DFT results

Fe3 Ni2 Pd2 Pt2 (space group Cm, monoclinic) by EAM (force field) -> bulk modulus 184 GPa
Ag1 Cu4 Ti1 (space group F4̄3m, cubic), Zn_Cu, 1 in 16 by HSE06 -> substitution energy -0.3 eV
La1 Mg4 Sr3 (space group P4/mmm, tetragonal), Ca_Sr (8-fold site), 1 in 12 by r2SCAN -> substitution energy 0.0 eV
gold(1 1 0) surface (space group C2/m, monoclinic), 9.9 Å film by HSE06 -> work function 5.3 eV; vs experimental value: Au (fcc, (110) 1x2 reconstructed, Fm-3m): work function = 5.28 eV ((110) face, UPS secondary electron cut-off)
ruthenium dioxide(0 0 1) surface (space group C2/m, monoclinic), 10.8 Å film by PBEsol -> surface energy 1.0 J/m2
diniobium carbide(101̄0) surface (space group P3̄m1, trigonal), 13.5 Å film by LDA -> density of states within about 0.2 eV of the Fermi level 0.672 states/eV per atom
Se8 Sn3 Zr1 (space group P2/m, monoclinic), In_Sn (site 1 of 2), 1 in 9 by rVV10 -> density of states within about 0.4 eV of the Fermi level 0.411 states/eV per atom
ReFeP (space group Pnma), (010) surface, 3.7 Å film by LDA -> work function 3.9 eV